Calculated properties

Q: What does MACE-MPA-0 (machine-learned potential) give for baddeleyite-type NbNO [P2<sub>1</sub>/c] ((001) biaxial strain, ε = +3%)?
A: The strain energy E<sub>s</sub> is 22.61 meV/atom and the avg. in-plane stress (+ = tension) is 10.54 GPa.

Q: What does GW (G₀W₀@PBE) give for wurtzite tin monocarbide (+1.5% biaxial strain in (0001), no Poisson relaxation)?
A: The computed VBM–CBM gap is 1.05 eV.

Q: What does DFT (PBE) give for ordered Hf<sub>0.5</sub>Zr<sub>0.5</sub>O<sub>2</sub> [Pc] ((001) biaxial strain, ε = -2.4%)?
A: The volume per atom is 11.1 A^3/atom.

Q: What does DFT (PBEsol) give for γ-copper monoiodide [F-43m]?
A: The volume per atom is 26.2 A^3/atom.
Measurements on it find a volume of 29.08 Å³/atom (diffraction).

Task: estimate the DFT (PBE) result for CaMgF<sub>4</sub> [Cmmm].
Answer: cell parameter a 6.978 Å, cell length b 7.127 Å, c lattice constant 3.326 Å, ρ 2.818 g/cm3, ⟨d<sub>NN</sub>⟩ 2.063 Å and smallest first-neighbour distance of calcium 2.247 Å

Task: estimate the DFT (PBEsol) result for MgNbPBr [Pmm2].
Answer: volume per atom 24.1 A^3/atom

Task: estimate the HSE06@PBE result for Ga2AlSbAs2 [I-4m2].
Answer: computed VBM–CBM gap 0.75 eV

Q: What does DFT (PBE) give for Pt<sub>6</sub>InAs [P4/mmm]?
A: The formation energy is -0.18 eV per atom.